formula, symmetry, system, functional, result, experimental value
hexagonal close-packed Ti, -, -, DFT (PBE), D(E) averaged from about 0.2 eV below to about 0.2 eV above E_F 1.092 states/eV per atom; average v_F 2.714 10⁵ m/s; G_Hill 45.71 GPa; Hill Young's modulus E_H 120.7 GPa; C11 172.1 GPa; C12 85.22 GPa, "shear modulus = 43.4 GPa (single crystal, Hill average of measured single-crystal constants), Young's modulus = 116 GPa (α, hcp, annealed), C11 = 162 GPa (hcp, single crystal), C12 = 92 GPa (α, hexagonal close-packed, single crystal, 298 K, adiabatic)"
indium gallium arsenide In₃GaAs₄, P4̄3m, uniaxial strain ∥ [111]: +1.6%, MACE-MPA-0 (machine-learned potential), "strain energy 1.848 meV atom⁻¹; uniaxial stress (+ tensile, − compressive) 1.312 GPa", -
HfSnS₂Se₂, P2/m, (100)-plane biaxial strain: +1.5%, PBE+D3(BJ), volume 24.0 A^3/atom, -
GeSi₇, P4̄3m, "under uniaxial strain of +2% in the [111] direction, other dimensions fixed", GW (G0W0 from PBE), calculated E_g^dir 0.818 eV, -
chromium oxide Cr₃O₄, Fd3̄m, at 8 gigapascals, DFT (PBEsol), volume 9.8 A^3/atom, -
Hf₂SC MAX phase, P6₃/mmc, -, MACE-MPA-0 (machine-learned potential), E_f -1.38 eV per atom, -
Zr₄Fe₄Si₅P₂, I4/mmm, -, DFT (PBE), length of lattice vector a 12.85 angstrom; c-axis lattice parameter 5.108 angstrom, -
intermetallic NiCoAl, F4̄3m, (001)-plane biaxial strain: -2.25%, EAM (force field), volume 13.1 A^3/atom, -